LAK gives the point defect Pd_{Ru} (next to 3 Ga, 5 Nb and 6 Ru) in Nb3Ru4Ga in No. 166 (with 25% palladium) (remark: doubtful: the cell isn't fully relaxed) an electronic DOS in a window of about ±0.4 eV centered on the Fermi energy of 0.734 states/eV per atom.
In experiments on CoFe0.5Al0.5 (Pm-3m), the ordered moment is 2.68 μB (film, 10 nm, for Fe, 300 K, XMCD sum rules). HSE06 predicts that L21 Co2FeAl has an electronic DOS in a window of about ±0.4 eV centered on the Fermi energy of 0.479 states/eV per atom, a spin polarisation in the vicinity of the Fermi level of -45.99 % and a highest spin moment of any atom of 3.173 μB.
HSE06 predicts that the point defect Ta_{Ir} in IrAl3 in No. 194 (with 5.56% tantalum) has an electronic DOS in a window of about ±0.4 eV centered on the Fermi energy of 0.134 states/eV per atom.
LDA predicts that the point defect C_{i} (q = 0) in ZrCo3Si2 in No. 191 (supercell size: 36 atoms) has an electronic DOS in a window of about ±0.4 eV centered on the Fermi energy of 0.654 states/eV per atom.
r2SCAN+rVV10 gives Ga substituting for Si (site 5 of 5) in HfCo2NiSi5 in P3m1 (1 in 20) an electronic DOS in a window of about ±0.4 eV centered on the Fermi energy of 0.373 states/eV per atom.
LDA gives the point defect Sn_{Sb} in Cu3SbSe4 in No. 215 (1 out of 4) an electronic DOS in a window of about ±0.4 eV centered on the Fermi energy of 0.467 states/eV per atom.
HSE06 gives the point defect Nb_{Ti} in TiCoPtAl in No. 119 (1 out of 8) an electronic DOS in a window of about ±0.4 eV centered on the Fermi energy of 0.316 states/eV per atom.
rev-vdW-DF2 gives Sr2Ni3 in Cmce an electronic DOS in a window of about ±0.4 eV centered on the Fermi energy of 0.854 states/eV per atom.
v2-sregTM gives the point defect Bi_{Te} in HfTiSe3Te in No. 156 (1 out of 4) an electronic DOS in a window of about ±0.4 eV centered on the Fermi energy of 0.417 states/eV per atom.
HSEsol predicts that Sc2Pd2Ge3 in No. 63 has an electronic DOS in a window of about ±0.4 eV centered on the Fermi energy of 0.360 states/eV per atom.
LDA gives the point defect V_{Ba} (q = 0) in Ba2Pd6SnP in No. 166 (supercell size: 30 atoms) (remark: doubtful: the average over energy may be far from the value at the Fermi level itself, and can even change the other way) an electronic DOS in a window of about ±0.4 eV centered on the Fermi energy of 0.391 states/eV per atom.
HSE06 predicts that the point defect Mn_{Mo} (site 3 of 3) in Mo3Rh5 in No. 38 (1 out of 12) has an electronic DOS in a window of about ±0.4 eV centered on the Fermi energy of 0.562 states/eV per atom, a spin polarisation in the vicinity of the Fermi level of 1.55 %, a net spin magnetisation per cell of 2.816 μB and a highest spin moment of any atom of 4.160 μB.
r²SCAN predicts that Nb3Au2 in I4/mmm has an electronic DOS in a window of about ±0.4 eV centered on the Fermi energy of 0.612 states/eV per atom.
LDA gives the point defect V_{Pt} (q = 0) in PtIn6 in No. 123 (supercell size: 28 atoms) an electronic DOS in a window of about ±0.4 eV centered on the Fermi energy of 0.477 states/eV per atom.
PBEsol predicts that Mg3PdAl3SnGe in No. 174 has an electronic DOS in a window of about ±0.4 eV centered on the Fermi energy of 0.252 states/eV per atom, a frequency of the highest optical mode at Γ in the computed cell of 310.0 cm-1 and a ΔE_mix vs. P-62m Mg3PdAl3Ge2 and P-62m Mg3PdAl3Sn2 of 7.038 meV/atom.
PBEsol predicts that a neutral Cu vacancy in SrMg3Cu in P21/m (60-atom cell) has an electronic DOS in a window of about ±0.4 eV centered on the Fermi energy of 0.550 states/eV per atom.
PBEsol predicts that the point defect Pt_{Pd} in PdNi3GeSi3 in No. 146 (1 out of 4) has an electronic DOS in a window of about ±0.4 eV centered on the Fermi energy of 0.402 states/eV per atom.
rev-vdW-DF2 gives Pt2Si3 in No. 194 an electronic DOS in a window of about ±0.4 eV centered on the Fermi energy of 0.301 states/eV per atom.
r2SCAN+SOC gives HfTi3Al2 in P-3m1 an electronic DOS in a window of about ±0.4 eV centered on the Fermi energy of 0.920 states/eV per atom.
SG4 predicts that CuAl2-type Ta2Ni in I4/mcm has an electronic DOS in a window of about ±0.4 eV centered on the Fermi energy of 0.926 states/eV per atom.
HISS gives a neutral Sc-on-Rh antisite in ScRhNi4 in F-43m (24-atom cell) (remark: doubtful: the cells may be in different spin or electronic states, so their differences needn't come from the stated change) an electronic DOS in a window of about ±0.4 eV centered on the Fermi energy of 0.413 states/eV per atom, a spin polarisation in the vicinity of the Fermi level of -46.44 %, a net spin magnetisation per cell of 9.07 μB and a highest spin moment of any atom of 0.911 μB.
PBEsol predicts that the point defect Pd_{Ni} (site 1 of 2) in CaNi4O8 in No. 166 (1 out of 8) has an electronic DOS in a window of about ±0.4 eV centered on the Fermi energy of 0.499 states/eV per atom, a spin polarisation in the vicinity of the Fermi level of 35.64 %, a net spin magnetisation per cell of 3.743 μB and a highest spin moment of any atom of 1.384 μB.
GAM gives the point defect Cd_{Pd} (site 1 of 4) in CrPd9Ag2 in No. 123 (1 out of 18) (remark: not the ground state) an electronic DOS in a window of about ±0.4 eV centered on the Fermi energy of 0.995 states/eV per atom, a spin polarisation in the vicinity of the Fermi level of 24.36 % and a highest spin moment of any atom of 3.322 μB.
HSEsol gives the point defect V_{Au} (q = 0) in Hf5Fe2Au in No. 140 (supercell size: 32 atoms) an electronic DOS in a window of about ±0.4 eV centered on the Fermi energy of 0.638 states/eV per atom.